crystal  symmetry  system  experiment  theory  remark  calculated VBM–CBM gap [eV]
ZrSi₅C₆  P3m1, No. 156  -  -  r2SCAN meta-GGA  -  1.16
YAl3O6  R3  +0.8% uniaxial strain along [0001]  -  HSE06@PBE  -  6.99
Pt₄SiGe₃  I4mm, No. 107  -  -  r2SCAN meta-GGA  -  0.00
Nb₂Ti₆Si₇Ge  Pmmm, No. 47  -  -  LAK  -  0.00
wurtzite InSb  -  -  InSb (zinc blende, F-43m): band gap = 0.17 eV (300 K, FTIR transmittance)  B3PW91  doubtful: the run may have ended in a false, metastable or unconverged electronic or spin state  0.00
CdZnIn₄O₈  F-43m, No. 216  external pressure of 20 GPa  -  PBEsol0  -  3.78
ZrSi₇C₄Ge₄  P3m1, No. 156  -  -  DFT (PBEsol)  -  0.00
W₅Mo₃  P2, No. 3  external pressure of 4 GPa  -  rSCAN  -  0.00